Calculated properties

1. ordered GaTe0.25Se0.75 (P3m1, trigonal), uniaxial strain ε = -1.2% along [11-20]: vdW-DF-cx volume 26.5 Å³/atom
2. 1T-hafnium disulfide, (0001) biaxial strain, ε_∥ = +2%, ε_⊥ = 0: PBE+D3(BJ) lowest optical phonon at the zone centre (negative if imaginary) 145.9 cm⁻¹, mean electronic relative permittivity 8.422, long-wavelength refractive index (mean over directions) 2.902; vs experiment: unstrained HfS2 (P-3m1): electronic permittivity = 6.2 (in the basal plane), refractive index = 2.49
3. tungsten trioxide (WO3) (Cmcm, orthorhombic), (010) biaxial strain, ε = +0.8%: PBE longest distance from O to its first shell of neighbours 1.922 Å, strain normal to the (010) plane -0.772 %
4. MoSn2S6 (C2/m, monoclinic), (001) biaxial strain, ε = -1.2%: HSE06 largest spin moment on one atom 1.708 μB
5. ReMoSe4 (P-6m2, hexagonal): PBE density of states within about 0.2 eV of the Fermi level 0.593 states/eV per atom, spin polarisation near the Fermi level 9.74 %, largest spin moment on one atom 0.248 μB
6. LiCuZrS3 (Cmcm), +2.25% biaxial strain in the (001) plane, other dimensions held: PBE mean distance to the nearest neighbour 2.431 Å, shortest distance from S to its first shell of neighbours 2.280 Å, longest distance from S to its first shell of neighbours 2.339 Å
7. stishovite (silica): rSCAN calculated smallest direct gap 6.356 eV; vs experiment: optical gap = 8.75 eV (single crystal, 290 K, optical absorption threshold)
8. ZnCu2SnO4 (P4mm), at 6 GPa: rev-vdW-DF2 density of states within about 0.2 eV of the Fermi level 0.341 states/eV per atom
9. Fe2TaNbO8 (Imm2, orthorhombic): PBE+U formation energy -2.56 eV/atom
10. rocksalt hafnium nitride: r²SCAN (remark: doubtful: two programs disagree under PBEsol) mean distance to the nearest neighbour 2.256 Å, mean distance from the Hf site to its 6 nearest neighbours 2.256 Å
11. GeSi4 (R-3m), +1.8% shear strain between [11-20] and [1-100]: PET-OMat-S (machine-learned potential) energy relative to the unstrained cell 1.330 meV/atom, shear stress 1.117 GPa
12. zincblende niobium nitride: rSCAN density of states within about 0.2 eV of the Fermi level 0.644 states/eV per atom
13. ordered GaP0.25As0.75 (Amm2, orthorhombic): PBEsol density 5.047 g/cm³, mean distance to the nearest neighbour 2.405 Å, lattice constant a 3.965 Å, lattice constant b 7.926 Å, lattice constant c 11.19 Å, mean distance from the Ga site to its 4 nearest neighbours 2.426 Å
14. CsMn2P2 (I4/mmm, tetragonal): LDA (remark: doubtful: the run may have ended in a false, metastable or unconverged electronic or spin state) volume 19.8 Å³/atom; vs experiment: volume = 23.87 Å³/atom (diffraction)
15. MgSnP2 (I-42d): RPBE mean electron effective mass 0.14 m_e
16. Cd5SSe2Te2 (R3m, rhombohedral): PBEsol (remark: doubtful) shear modulus (Hill average) 13.97 GPa, Young's modulus (Hill average) 38.19 GPa, elastic constant C11 69.55 GPa, elastic constant C12 39.41 GPa, elastic constant C13 33.61 GPa, elastic constant C33 77.78 GPa